r²SCAN+rVV10 predicts that Rb₂P₂S₆ (Immm) has a mean atomic volume of 27 Å³ per atom.
GGA-PBE gives ZrW₁₄Al (Pm3̄m) (no spin) a mean atomic volume of 16 Å³ per atom.
GGA-PBE gives Ac₂Co₁₇ (R3̄m) a mean atomic volume of 14 Å³ per atom.
r2SCAN meta-GGA predicts that KLaTc2O6 (P4/mmm) has a mean atomic volume of 12 Å³ per atom.
r²SCAN+rVV10 gives BaPdCl₄ (Pbcn) a mean atomic volume of 27 Å³ per atom. As measured, it has a volume of 27.02 Å³/atom (diffraction).
r²SCAN+rVV10 gives Hf5Sn2Se12 (C2/m) a mean atomic volume of 28 Å³ per atom.
r²SCAN0 predicts that KBF4 (Cmcm) has a mean atomic volume of 15 Å³ per atom. When KBF4 (Pnma) is measured, the volume is 13.97 Å³/atom (diffraction).
r²SCAN+rVV10 predicts that Rb₄Pb₂Ti₃O₇ (P1̄) has a mean atomic volume of 22 Å³ per atom.
r2SCAN meta-GGA gives Fe₅Be₂P (Fmmm) a mean atomic volume of 10 Å³ per atom.
r²SCAN+rVV10 predicts that CuGaTeI (P3m1) has a mean atomic volume of 28 Å³ per atom.
r2SCAN meta-GGA gives ZrMnPt2 (Fm-3m) a mean atomic volume of 17 Å³ per atom.
r2SCAN meta-GGA gives ScRe (Pm3̄m) a mean atomic volume of 17 Å³ per atom.